Calculated properties

We ran MACE-MPA-0 (machine-learned potential) on VPd$_{6}$In in P4/mmm, #123 (pressure: 2.5 GPa) and found that its mean atomic volume is 15 Å^3/atom.

We ran PET-MAD-S 1.6 (machine-learned potential) on Cu3AsS4 in Pmn21 and found that its mean atomic volume is 18 Å^3/atom. When it is measured, the volume is 18.46 Å³/atom (diffraction).